DFT results

[MS2] copper silicide (Cu7Si2) (P-3m1, no. 164): volume = 11.6 Å³ per atom
[PET-OMat-S (machine-learned potential)] Ag3Pd3InSb (Imm2), -1.2% biaxial strain in the (010) plane: volume = 17.8 Å³ per atom
[PBEsol] La2Ir4GeSi3 (P-4m2, no. 115): volume = 17.6 Å³ per atom
[HSE06+D3] C5H9I4Hg2NO2 (P1): volume = 17.8 Å³ per atom
[PET-OMat-S (machine-learned potential)] Cu3Ag (Pmmn): volume = 13.3 Å³ per atom
[MACE-MPA-0 (machine-learned potential)] uranium copper arsenide (UCuAs2) (P4/nmm, no. 129), biaxially strained by +1% in the (001) plane: volume = 18.9 Å³ per atom
[PBEsol+D3] cesium beryllium arsenide (CsBe4As3) (P4/mmm, no. 123), -1.5% [001] uniaxial strain: volume = 17.8 Å³ per atom
[rVV10] Pb3GeSe4 (Pm, no. 6), ordered variant in Pm: volume = 30.8 Å³ per atom
[r²SCAN] rock-salt lead sulphide: volume = 26.7 Å³ per atom [expt.: volume 26.06 Å³/atom (250 K, diffraction)]
[r²SCAN] manganese iron germanide (MnFe6Ge) (P-6m2, no. 187): volume = 12.7 Å³ per atom
[rVV10] 3R-tantalum(IV) selenide, at p = 8 GPa: volume = 20.2 Å³ per atom [expt.: TaSe2 (P63/mmc) at ambient pressure: volume 21.58 Å³/atom (diffraction)]
[MACE-MPA-0 (machine-learned potential)] Mo3NP (Cmcm, no. 63): volume = 12.5 Å³ per atom